Simulation summary

| crystal | symmetry | case | measured | functional | remark | result |
|---|---|---|---|---|---|---|
| CuO | P42/mmc | - | CuO (C2/c): volume 10.13 Å³/atom (diffraction) | PBEsol | - | V/N 11 Å3/atom |
| WTiSi4 | F222 | Hf_Ti center, substitution level 1/6 | - | PBEsol | - | unit cell dimension a 4.668 angstrom; b lattice parameter 8.225 angstrom; c 8.552 angstrom; average bond length at the dopant site (14 nearest neighbors) 2.833 angstrom; volumetric strain based on volume per atom 1.183 % |
| InSbSeTe2 | R3m | atomically thin sheet, 1L nanosheet | - | PBE+D3(BJ) | doubtful | E_vac − E_CBM 5.1 eV |
| NiCo2Si6(100) surface | I4/mmm | 7.5 Å thick film | - | PBE | - | average DOS within approximately ±0.2 eV of the Fermi level 0.525 states/eV per atom |
| Sb2S3 | R-3m | atomically thin sheet, layer count 2 | - | PBE+D3(BJ) | - | electron band mass 0.15 m₀ |
| NbC(110) surface | F-43m | 5.1 Å thick film | NbC (Fm-3m): mean surface energy 2.35 J/m² | PET-OMat-S (machine-learned potential) | - | specific surface energy 1.7 J m⁻² |
| C15 Ni2Hf | Fd-3m | Co_Ni center, substitution level 1/16 | - | vdW-DF-cx | - | average DOS within approximately ±0.4 eV of the Fermi level 0.779 states/eV per atom |
| ReW2NbS8 | Pmm2 | Mo_W center (site 2 of 2), substitution level 1/4 | - | PET-OMAD-S (machine-learned potential) | doubtful: it includes the strain energy of another functional's geometry | energy of substitution -0.2 eV |